Calculated properties

We ran r²SCAN on tetragonal Y2ZnAl (P4/mmm) and found that its a is 3.559 angstrom, its lattice constant c is 7.274 angstrom, its volumetric mass density is 4.870 g/cm^3, its average distance from each atom to its closest neighbor is 3.093 angstrom and its shortest interatomic contact is 3.080 angstrom. When the (10-10) surface of Co2AlSi2 (P-3m1) (13.5 Å film) is calculated with LDA, the computed band gap Eg is 0.0 eV. When the (010) surface of orthorhombic Au3In2Bi (Cmcm) (3.8 Å film) is calculated with HSE06, the density of states N(E) averaged over approximately EF ± 0.2 eV is 0.376 states/eV per atom. We ran HSE06 on the (101) surface of BaSr2Fe2O6 (I4/mmm) (3.8 Å film) (remark: not the ground state) and found that its computed band gap Eg is 3.5 eV. We ran r²SCAN on the (110) surface of tetragonal Ti5MnRh4 (P4/mmm) (8.4 Å film) and found that its density of states N(E) averaged over approximately EF ± 0.2 eV is 0.756 states/eV per atom. When neutral yttrium on the zinc site (Y_Zn) in tetragonal Y2AuZn (P4/mmm) (32-atom cell, from the pure elements) is calculated with MS-PBEl (remark: doubtful: it includes the strain energy of another functional's geometry), the energy of formation is 2.4 eV. When CoNiInSb (P21) is calculated with r²SCAN, the a is 4.898 angstrom, the b lattice parameter is 4.978 angstrom, the lattice constant c is 5.181 angstrom, the volumetric mass density is 9.353 g/cm^3, the average distance from each atom to its closest neighbor is 2.529 angstrom and the angle β between the conventional lattice vectors a and c is 95.41 degrees. We ran r²SCAN on a tellurium dopant on a sulfur site (Te_S) in rhombohedral ordered Cs2S0.5Se0.5 (R-3m) (1 in 4) and found that its a is 5.943 angstrom, its lattice constant c is 29.09 angstrom, its average distance from the dopant site to its 8 nearest neighbors is 3.776 angstrom and its relative variation of the volume per atom is 3.712 %. We ran LDA on Pb substituting for Ir in Ca5Ir3O12 (P-62m) (1 in 6) (remark: doubtful: it includes the strain energy of another functional's geometry) and found that its substitution energy E_sub is 0.7 eV. When the (101) surface of Pt3Ga (I4/mcm) (4.5 Å film) is calculated with r²SCAN (remark: doubtful: the cells may differ in a second way, such as a distortion that only some of them made, so their differences needn't come from the stated change), the shortest interatomic contact is 2.527 angstrom. We ran PBEsol on tetragonal Zr3In2Ga (P4/mmm) and found that its elastic stiffness constant C33 is 157.6 GPa, its elastic stiffness constant C44 is 86.63 GPa, its isotropic Poisson ratio (VRH) is 0.294, its isotropic aggregate VP is 4.738 km/s, its transverse elastic wave velocity in the polycrystal is 2.559 km/s and its elastic Debye temperature θD is 312.1 K. We ran PET-OMat-S (machine-learned potential) on a neutral tellurium monovacancy (v_Te) (next to 2 Cr, 1 In and 1 V) in rhombohedral InCr3VTe8 (R3m) (26-atom cell, from the pure elements) and found that its energy of formation is 1.4 eV. When the (100) surface of monoclinic TiWO3 (C2/m) (10.4 Å film) is calculated with PBEsol, the specific surface energy is 1.3 J m⁻². We ran PBEsol on a neutral Ta vacancy (next to 4 Mo and 4 Ta) in Ta3Mo5 (R3m) (32-atom cell) and found that its density of states N(E) averaged over approximately EF ± 0.4 eV is 0.663 states/eV per atom. When orthorhombic TaNbRu (Fmm2) is calculated with vdW-DF3-opt2 (remark: doubtful: the average over energy may be far from the value at the Fermi level itself, and can even change the other way), the density of states N(E) averaged over approximately EF ± 0.4 eV is 0.867 states/eV per atom. We ran HSE06 on Fe2AlB2 (Cmmm) and found that its density of states N(E) averaged over approximately EF ± 0.4 eV is 0.188 states/eV per atom, its spin polarization near the Fermi level is -18.25 % and its highest spin magnetic moment among all atomic sites is 1.818 μ_B. Experiment gives it an ordered moment of 1 μB (orthorhombic AlFe2B2 type, powder, for Fe, magnetometry).